compound, space group, case, experiment, method, remark, result
rhombohedral Cl6 In2 Rb1 Y1, R3, "neutral In-site vacancy (V_In) (site 1 of 2), supercell of 30 atoms", -, PBEsol, -, average outward relaxation of the first-neighbor shell around the defect 0.224 Å; maximum host-atom displacement 0.328 Å
orthorhombic Pb5 Se7 Sn2, Immm, "neutral Se-site vacancy (V_Se) (site 3 of 4), supercell of 28 atoms", -, r2SCAN, -, average outward relaxation of the first-neighbor shell around the defect -0.102 Å; maximum host-atom displacement 0.268 Å
tetragonal Cd1 Mg2 Se5 Zn2, I4̄m2, "neutral Se-site vacancy (V_Se) (next to 2 Cd and 2 Zn), 30-atom simulation cell, with respect to the elemental phases", -, OFR2, doubtful: it includes the strain energy of another functional's geometry, defect formation enthalpy ΔHf 3.03 eV
tetragonal Cs1 H4 Pd1 Rb1, I4̄m2, -, -, PBEsol, -, mean electronic dielectric constant ε∞ 2.925; long-wavelength refractive index n∞ averaged over polarisation directions 1.710; optical birefringence (extraordinary minus ordinary) -0.034
tetragonal Ca3 Mg4, I4/mmm, -, -, OFR2, doubtful: it includes the strain energy of another functional's geometry, formation energy from the elements -0.04 eV/atom
NbWMoCo5, Amm2, "neutral Mo-on-W antisite, 32-atom cell, from the pure elements", -, MACE-MPA-0 (machine-learned potential), -, defect formation enthalpy ΔHf 0.03 eV
monoclinic F2 Mn1 O1(010) surface, P2₁/c, t_film = 7.4 Å, -, SevenNet-0 (machine-learned potential), -, surface energy σ 0.38 J m-2
RhNi3, Pm-3m, "(111) surface, 8.2 Å film", -, rVV10, -, net magnetization 0.79 μB per atom
orthorhombic Cd3 Se2 Te2 Zn1, Pmm2, "neutral Zn on the Cd site (Zn_Cd) (site 3 of 3), supercell of 32 atoms", -, HSE06, -, calculated width of the largest electronic gap close to EF 1.340 eV; calculated energy gap between occupied and unoccupied states 1.340 eV
Tl2ZnF4, I4/mmm, "(001) surface, 20.7 Å film", -, r2SCAN, -, surface energy σ 0.11 J m-2
monoclinic F6 Fe1 Mg1 Sn1, C2, -, -, r2SCAN+rVV10, -, maximum local spin moment 3.517 μ_B
Tl3CO3F, P63/m, "Ge substituting for C, 1 in 4", -, r2SCANh, -, calculated width of the largest electronic gap close to EF 3.425 eV; calculated energy gap between occupied and unoccupied states 3.425 eV
monoclinic Pb4 Se4 Sn1 Te1(010) surface, Cm, t_film = 4.3 Å, -, HSE12s, -, ionisation energy 4.98 eV
12H-CdI₂, P3̄m1, "2D slab, thickness of 3 layers", "CdI2 (P63mc): smallest direct gap 3.8 eV (at an unstated temperature, by optical reflectivity, on a single crystal)", HSEsol, -, calculated Eg (direct) 3.398 eV
orthorhombic Al2 B3 Ga3 P8, P222, "neutral B on the Al site (B_Al), supercell of 32 atoms", -, HSE06, -, calculated width of the largest electronic gap close to EF 1.624 eV; calculated energy gap between occupied and unoccupied states 1.624 eV
Ba1 Pt2 Zn4, -, "(100) slab, around 8 Å in thickness, indices relative to the ordered structure's axes, outermost Zn exchanged for Cd", -, GAM, -, electronic DOS in a window of about ±0.2 eV centered on the Fermi energy 0.363 states/eV per atom
monoclinic Se5 Si1 Y5, C2/m, -, -, PBEsol, without LO-TO splitting, top zone-centre optical mode 316 cm⁻¹
Au1 In1 Sc1, -, "(112̄0) slab, t ≈ 9 Å, outermost In atoms replaced with Ga", -, r2SCAN, -, work function Φ 4.30 eV
triclinic As2 Sc6 Se1 Te3, P1̄, "Cl-on-Te substitution (Cl_Te) (site 1 of 2), substituted fraction x = 1/9", -, r2SCAN, -, electronic DOS in a window of about ±0.4 eV centered on the Fermi energy 0.512 states/eV per atom
trigonal Ag1 Pt2, P3, "neutral Pt on the Ag site (Pt_Ag) (next to 3 Ag and 9 Pt), supercell of 36 atoms", -, r2SCAN+SOC, -, electronic DOS in a window of about ±0.4 eV centered on the Fermi energy 0.821 states/eV per atom
tetragonal Ag8 Pt1, I4/mmm, -, -, r2SCAN, -, crystal density 11.50 g/cc; mean NN distance 2.854 Å; a-axis lattice constant 8.625 Å; c-axis length 4.107 Å; average bond length from Ag to its 12 closest atoms 2.887 Å
HfTiCu, P4/nmm, "(100) surface, 7.6 Å film", -, HSEsol, doubtful: it includes the strain energy of another functional's geometry, surface energy σ 2.33 J m-2
CoPtCuAl5, -, "(110) film, about 8 Å thick, with In for the outermost Al", -, PBEsol, -, mean NN distance 2.549 Å; height difference Δz between the highest and lowest atoms 7.254 Å; first-neighbor distance from a substitutional site to the film's host atoms 2.558 Å
CrSnO2, P63/mmc, "Cu substituting for Cr, 1 in 8", -, r2SCAN, -, substitution energy E_sub 3.96 eV